First-principles data

At the HSE12 level, the (010) surface of CsGeTaS5 (P-1) (13.2 Å film) shows a calculated smallest direct gap of 2.398 eV. At the HSE06+D3 level, an atomically thin sheet of LuSbI₆ (C2) (layer count 3) shows a calculated smallest direct gap of 3.318 eV. According to HISS, MgCd₃SeTe₃ (P3m1) has a calculated smallest direct gap of 1.722 eV and a hole mass (harmonic mean over directions) of 0.343 m_e. According to DFT (r2SCAN), a (100)-oriented surface of CaPtH₄ (Immm) (d_slab = 9.6 Å) has a calculated smallest direct gap of 1.853 eV. At the HISS level, CaAg₂GeF₈ (Cmmm) shows a calculated smallest direct gap of 4.801 eV. At the HSE06+D3 level, BiSb3S3Te3 (Pm) shows a calculated smallest direct gap of 0.666 eV. At the HISS level, a sheet of InAlS3 (Cmc21) (1 layer) shows a calculated smallest direct gap of 3.820 eV. According to hybrid DFT (HSE06), a (100)-oriented surface of YbCeSe₃ (Cmcm) (d_slab = 8.0 Å) has a calculated smallest direct gap of 0.448 eV. At the HISS level, In₂ZrI₆ (R-3) shows a calculated smallest direct gap of 2.255 eV. At the hybrid DFT (HSE06) level, Ge₂AlTaO₆ (R3) shows a calculated smallest direct gap of 3.592 eV. At the GW (G₀W₀@r2SCAN) level, a sheet of ScGeBiTe4 (R3m) (1 layer) shows a calculated smallest direct gap of 1.450 eV. At the HSEsol level, an atomically thin sheet of Ga₆Te₅Se (Cm) (layer count 1) shows a calculated smallest direct gap of 2.098 eV. At the rMS-RPBEl level, a (010)-oriented surface of Ag₂HgGeS₃Se (Cm) (d_slab = 15.9 Å) shows a calculated smallest direct gap of 0.979 eV. According to SCAN+rVV10, a (010)-oriented surface of Cu₂HgGeSTe₃ (Cm) (d_slab = 12.7 Å) has a calculated smallest direct gap of 0.269 eV. According to hybrid DFT (HSE06), a (010)-oriented surface of LuSeO₃F (P2₁/m) (d_slab = 6.9 Å) has a calculated smallest direct gap of 5.952 eV. According to HSE12, a (11-20)-oriented surface of Al₅PAsSb₃ (R3m) (d_slab = 6.3 Å) has a calculated smallest direct gap of 0.872 eV. At the HSE06+D3(BJ) level, a sheet of YbOBr (P4/nmm) (3 layers) (remark: 4f levels left out) shows a calculated smallest direct gap of 5.688 eV. At the HSE06+D3(BJ) level, a sheet of TcCl3 (C2/m) (3 layers) (remark: doubtful) shows a calculated smallest direct gap of 1.053 eV. According to DFT (PBEsol), Ge₂Si (P2/m) has a calculated smallest direct gap of 0.412 eV. At the HSE06+D3 level, an atomically thin sheet of InGa₃TeSe₃ (Cm) (layer count 1) shows a calculated smallest direct gap of 1.893 eV. According to HSE03, an atomically thin sheet of SiTe₂ (P2₁/c) (layer count 2) has a calculated smallest direct gap of 1.933 eV. At the DFT (PBEsol) level, a (010)-oriented surface of Sr₃SSe₂ (Immm) (d_slab = 6.1 Å) shows a calculated smallest direct gap of 2.370 eV. At the PBE0@PBE level, MgBeSe₂ (P3m1) shows a calculated smallest direct gap of 4.351 eV. According to HISS, a (100)-oriented surface of KBH₄ (P4₂/nmc) (d_slab = 9.3 Å) has a calculated smallest direct gap of 7.096 eV. According to HSE06+D3, Al₂Si₂P₃Br₃ (P31m) has a calculated smallest direct gap of 3.213 eV. According to DFT (LDA), RbScTe₂ (P6₃/mmc) has a calculated smallest direct gap of 1.274 eV. At the hybrid DFT (HSE06) level, the (110) surface of CsAlSe2 (Ama2) (13.8 Å film) shows a calculated smallest direct gap of 3.290 eV. According to hybrid DFT (HSE06), a (100)-oriented surface of GeO₂ (Pna2₁) (d_slab = 5.2 Å) has a calculated smallest direct gap of 5.530 eV. When bulk GeO2 (rutile, P42/mnm) is measured, the band gap is 4.68 eV (10 K, optical absorption). At the r2SCAN+rVV10 level, SnSi₃ (Imm2) shows a calculated smallest direct gap of 0.464 eV. At the hybrid DFT (HSE06) level, a (100)-oriented surface of InGaAl₂P₄ (I-42m) (d_slab = 11.1 Å) shows a calculated smallest direct gap of 2.004 eV. According to PBE0@PBE, the (010) surface of Al3PAs2 (Imm2) (11.9 Å film) has a calculated smallest direct gap of 2.912 eV. At the HISS level, CdSnS2 (P63mc) shows a calculated smallest direct gap of 2.327 eV.